DFT results

With r2SCAN+D4, we obtain for (CNCl)4(CCl4) (P-4) a calculated band gap of 5.08 eV.
Calculations on β-AuSe (C2/m) with r2SCAN+rVV10 yield a formation energy of -0.09 eV/atom. In experiments on AuSe (C2/m), the formation enthalpy is -1.9 kcal/mol (α, 298 K).
Calculations on orthorhombic F4FePd (Cmmm) with r2SCAN+U yield a largest atomic moment of 3.48 μB, a magnetisation of 0.00 T and a lead of parallel spins over the best other order of -42 meV per magnetic atom.
Calculations on tetragonal NdNi2Si2 (I4/mmm) with r²SCAN (remark: 4f moments left out) yield a magnetic moment of 0.00 μB/atom.
With r²SCAN, we obtain for monoclinic Cu2Mn4Te5 (C2) a formation energy of -0.39 eV/atom.
Calculations on tetragonal Cs2H4Mg (I4/mmm) with r2SCANh yield a magnetic moment of 0.00 μB/atom.
With DFT (HSE06), we obtain for rhombohedral MnO3Sn (R3c) (start: HSE06) a band gap of the HSE06 run from which G0W0 starts of 2.03 eV.
Calculations on Mn2NiPt (Pmmm) with r²SCAN yield a volume of 13.4 Å³/atom.
Calculations on tetragonal AsLuTe (P4/nmm) with r²SCAN yield a volume of 24.0 Å³/atom.
Calculations on monoclinic AlTe2Tl (P21/c) with r2SCAN+rVV10 yield a density of 6.07 g/cm³, an energy above competing phases of 52 meV/atom and a cohesive energy of 3.27 eV/atom.
With r2SCAN+U fit to orders, Monte Carlo, we obtain for rhombohedral F6TiV (R-3) a Curie temperature by the fit to orders of 76 K.
Calculations on tetragonal F4LuNa (I41/amd) with r²SCAN yield a volume of 12.6 Å³/atom.
Calculations on rhombohedral BrRu2Se3 (R-3) with HSE yield a calculated least direct gap of 1.40 eV.
Calculations on rhombohedral InO2Rb (R-3m) with r2SCANh yield a formation energy of -1.73 eV/atom.
With HSE, we obtain for zinc-blende CoO a calculated least direct gap of 2.52 eV.
With DD-RSH-CAM with spin-orbit coupling, we obtain for SrSnN2 (R-3m) a calculated excess of the least direct gap over the band gap by DD-RSH-CAM of 0.01 eV.
Calculations on cubic AgInLa2 (Fm-3m) with GGA-PBE yield a largest atomic moment of 0.09 μB, a magnetisation of 0.04 T, a size of the spin polarisation at Fermi level of 19 % and a lead of parallel spins over the best other order of 2 meV per magnetic atom.
Calculations on monoclinic AcBMoO6 (P21) with HSE yield a calculated least direct gap of 5.59 eV.
With r²SCAN, we obtain for hexagonal BeEu2Si2Zn (P-6m2) a largest atomic moment of 6.76 μB, a magnetisation of 1.31 T, a size of the spin polarisation at Fermi level of 92 % and a lead of parallel spins over the best other order of 22 meV per magnetic atom.
Calculations on orthorhombic CaO4W (Cmcm) with r²SCAN yield a bulk modulus of 44 GPa. Experiment gives CaO4W (tetragonal, I41/a) a bulk modulus of 77.28 GPa (295 K, Hill average of measured adiabatic single-crystal elastic constants).
With r²SCAN, we obtain for CaFeO(PO4) (C2/c) a formation energy of -2.57 eV/atom.
With HSE, we obtain for tetragonal LiNa2PS4 (P-42m) a volume of 34.8 Å³/atom.
Calculations on tetragonal AgBS2 (I-42d) with PBEsol, quasi-harmonic to first order yield a mean linear thermal expansion at 300 K by PBEsol of 7.0 10⁻⁶/K, a mean Grüneisen parameter at 300 K by PBEsol of 1.00, a thermal pressure coefficient at 300 K by PBEsol of 2.13 MPa/K, a thermal expansion along a at 300 K by PBEsol of 18.3 10⁻⁶/K, a thermal expansion along b at 300 K by PBEsol of 18.3 10⁻⁶/K and a thermal expansion along c at 300 K by PBEsol of -15.5 10⁻⁶/K.
With r2SCAN+U+rVV10, we obtain for rhombohedral Cl8Na2Ti3 (R-3m) (remark: the magnetic order is undecided) a largest atomic moment of 1.56 μB and a magnetisation of 0.08 T.
With r²SCAN, we obtain for double perovskite Ba2ILiO6 a density of 6.10 g/cm³, an energy above competing phases of -43 meV/atom and a cohesive energy of 4.42 eV/atom.
With r2SCAN+D4, we obtain for orthorhombic Cd2FH3O3 (Imm2) a magnetic moment of 0.00 μB/atom.
Calculations on rhombohedral Ca2Na13P3U2 (R-3m) (compare: mixture) with PBEsol against the same mixture yield an energy in PBEsol above the mixture of its competing phases of 48 meV per atom.
With r2SCAN+rVV10, we obtain for orthorhombic CsHgSbSe3 (Cmc21) a density of 6.05 g/cm³, an energy above competing phases of 23 meV/atom and a cohesive energy of 2.70 eV/atom.
With a learned potential (on structures that it relaxed and DFT didn't), we obtain for tetragonal Ag2LiO4V (I-4) (ion: Ag, by: vacancy, directions: 3) a migration barrier for Ag by vacancies in all three directions, by a learned potential of 0.14 eV.
Calculations on tetragonal AsNb (I41md) with r²SCAN yield a volume of 17.6 Å³/atom. When AsNb (I41md) is measured, the volume is 17.39 Å³/atom (diffraction).
With r2SCAN+U, we obtain for KMnOF3 (Pmmm) a density of 3.37 g/cm³ and an energy above competing phases of 192 meV/atom.
With r2SCAN+rVV10, we obtain for tetragonal CaInKSb2 (I-4m2) a magnetic moment of 0.00 μB/atom.